First-principles data

triclinic copper monofluorophosphate (P-1) | DFT-r2SCAN | volume 13 Å³ per atom; vs observed: volume = 13.04 Å³/atom (120 K, diffraction)